DFT results

zinc-blende CuCl in F-43m was studied in r²SCAN, where its length of lattice vector a equals 5.365 Å. When it is measured, a = 5.406 Å (γ, cubic, 298 K).
Within HSEsol, ZrI3 in Pmmn is found to have a length of lattice vector a of 6.609 Å, a lattice parameter b of 12.838 Å and a cell length c of 7.426 Å. As measured, ZrI3 (Pmmn) has a = 6.679, b = 12.594, c = 7.292 Å (293 K, diffraction, on the paper's own axes).